Simulation summary

With PET-MAD-S 1.6+D3(BJ) (machine-learned potential), we obtain for C3H9ClSi (space group No. 11) a volume of 10.7 Å³ per atom. In experiments on C3H9ClSi (P21/m), the volume is 11.72 Å³/atom (157 K, diffraction).
Calculations on Ru2Co4Ag (space group No. 160) with MACE-MPA-0 (machine-learned potential) yield a volume of 12.9 Å³ per atom.
With SG4, we obtain for Cd4HgZnSe6 (space group No. 156) a volume of 27.4 Å³ per atom.
Calculations on C18H10Br2N2 (space group No. 14) with HSE06+D3 yield a volume of 11.0 Å³ per atom.
Calculations on TaW3Cu2 (space group No. 65) with r2SCAN yield a volume of 14.9 Å³ per atom.
Calculations on Ga2Mg5Bi (space group No. 139) with PBEsol yield a volume of 21.5 Å³ per atom.
With HSE06, we obtain for Ba2BiTaO6 (space group C2/m) (-1.5% biaxial strain in the (010) plane) a volume of 15.4 Å³ per atom.
Calculations on Al2SSe2 (space group No. 109) (-3.6% uniaxial strain along [110]) with SevenNet-0 (machine-learned potential) yield a volume of 27.7 Å³ per atom.
Calculations on AuCu2AsSe4 (space group No. 111) with MS-B86bl yield a volume of 20.6 Å³ per atom.
Calculations on Cd2HgZnSe4 (space group No. 6) with HSE06 yield a volume of 27.6 Å³ per atom.
Calculations on C26H12S8 (space group P-1) with rVV10 yield a volume of 12.6 Å³ per atom. Experiment gives it a volume of 12.85 Å³/atom (113 K, diffraction).
With LDA, we obtain for Re2IrNi3Ga2 (space group No. 115) a volume of 12.4 Å³ per atom.
With PET-OMAD-S (machine-learned potential), we obtain for La6TiNbBi10 (space group No. 162) (+0.5% biaxial strain in the (0001) plane) a volume of 29.0 Å³ per atom.
With HSE06, we obtain for MgCrF5 (space group No. 15) a volume of 12.1 Å³ per atom.
Calculations on SrCuTe2 (space group No. 63) with MACE-MPA-0 (machine-learned potential) yield a volume of 32.6 Å³ per atom.
Calculations on TeF6 (space group Im-3m) (at 6 GPa) with vdW-DF yield a volume of 15.5 Å³ per atom.
Calculations on Hf2Ti2Al3 (space group P6/mmm) with SevenNet-l3i5 (machine-learned potential) yield a volume of 18.1 Å³ per atom.
Calculations on As2S2Se (space group R-3m) with PET-OMat-S+D3(BJ) (machine-learned potential) yield a volume of 21.0 Å³ per atom.
With r2SCAN, we obtain for HgMgS2 (space group No. 160) a volume of 24.3 Å³ per atom.
With r2SCAN, we obtain for Al6MoO12 (space group No. 148) a volume of 9.0 Å³ per atom.
With r2SCAN, we obtain for ScAlTa2O8 (space group No. 82) a volume of 10.2 Å³ per atom.
Calculations on ScSbS (space group P4/nmm) (+4.5% uniaxial strain along [001]) with PET-OMat-S (machine-learned potential) yield a volume of 22.8 Å³ per atom.
Calculations on rock-salt GaTe with MACE-MPA-0 (machine-learned potential) yield a volume of 25.9 Å³ per atom. In experiments on GaTe (C2/m), the volume is 29.94 Å³/atom (diffraction).
Calculations on Pt (space group No. 225) with GFN1-xTB (tight binding) yield a volume of 17.3 Å³ per atom. Experimentally, it has a volume of 15.09 Å³/atom (diffraction).
Calculations on Ta2SnO6 (space group C2/c) with PBEsol yield a volume of 12.9 Å³ per atom. Experimentally, Ta2SnO6 (Cc) has a volume of 12.85 Å³/atom (diffraction).
Calculations on EuC2 (space group No. 15) with PET-OMat-S (machine-learned potential) yield a volume of 16.8 Å³ per atom.
Calculations on Cu5Cd2Al (space group I4/mmm) with r2SCAN yield a volume of 13.9 Å³ per atom.
Calculations on SrSnS2 (space group R-3m) with mBEEF yield a volume of 26.8 Å³ per atom.
Calculations on Ga4NP2As (space group No. 6) with PBEsol yield a volume of 18.2 Å³ per atom.
Calculations on BaSrCrNbO6 (space group F-43m) (spins ferromagnetic) with PBEsol yield a volume of 12.4 Å³ per atom.
Calculations on MnCo (space group No. 65) with MEAM (force field) (remark: not the ground state) yield a volume of 11.4 Å³ per atom.
Calculations on ZrTa2W8 (space group C2/m) with HSE06 yield a volume of 16.6 Å³ per atom.